* B2 ScRu (Pm-3m): WC V/N 16 Å^3/atom [experiment: volume = 16.43 Å³/atom (diffraction)]
* Ti5AgIn4 (#123): PET-OMat-S (machine-learned potential) V/N 19 Å^3/atom
* FeO (#194), uud state: HSE06 (remark: doubtful: the cells may be in different spin or electronic states, so their differences needn't come from the stated change) net spin moment 0.7 μ_B/atom
* Ni2Mo3O8 (#186), uniaxial strain ∥ [0001]: -1%: PBEsol (remark: doubtful: a label or description may not fit the structure that was computed) D(E) averaged from about 0.4 eV below to about 0.4 eV above E_F 0.413 states/eV per atom, spin polarization near E_F -32.81 %, maximum spin magnetic moment on a single atom 1.449 μ_B, strain-induced change in total energy 0.639 meV per atom, uniaxial stress (+ tensile, − compressive) -1.442 GPa [experiment: unstrained Ni2Mo3O8 (hexagonal, polar honeycomb M2Mo3O8 type, P63mc): ordered moment = 1.1 μB (single crystal, for Ni, 2 K, single-crystal neutron diffraction)]